r2SCAN+U gives a chemically disordered alloy of CaMn0.5Mo0.5O3 (space group Pnma) an atomic volume of 12 Å³ per atom.
r2SCAN+rVV10 predicts that In2ZrI6 (space group R-3) has an atomic volume of 40 Å³ per atom.
DFT (r2SCAN) predicts that a chemically disordered alloy of MgSiAs1.767P0.233 (space group I-42d) has an atomic volume of 23 Å³ per atom.
r2SCAN+rVV10 predicts that a chemically disordered alloy of Cu2HgSnTe3S (space group I-42m) has an atomic volume of 27 Å³ per atom.
DFT (r2SCAN) predicts that CuTi2O2(PO4)2 (space group P21/c) has an atomic volume of 12 Å³ per atom.
r2SCAN+rVV10 gives a chemically disordered alloy of AgGa0.25In0.75Te2 (space group I-42d) an atomic volume of 33 Å³ per atom.
r2SCAN+rVV10 predicts that a random alloy of Bi4Te2.25Se0.75 (space group R-3m) has an atomic volume of 34 Å³ per atom.
DFT (r2SCAN) gives a chemically disordered alloy of V3.75W1.25Si3 (space group I4/mcm) an atomic volume of 13 Å³ per atom.
r2SCAN+rVV10 gives a chemically disordered alloy of ZrSe0.519Te1.481 (space group P-3m1) an atomic volume of 30 Å³ per atom.
r2SCAN+rVV10 predicts that a chemically disordered alloy of Ca0.514Pb0.486Te (space group Fm-3m) has an atomic volume of 33 Å³ per atom.
r2SCAN+rVV10 gives NiS2 (space group R-3m) an atomic volume of 17 Å³ per atom. In the lab, NiS2 (Pa-3) shows a volume of 15.24 Å³/atom (135 K, diffraction).
DFT (r2SCAN) predicts that a chemically disordered alloy of Ta1.5Hf0.5Si (space group I4/mcm) has an atomic volume of 17 Å³ per atom.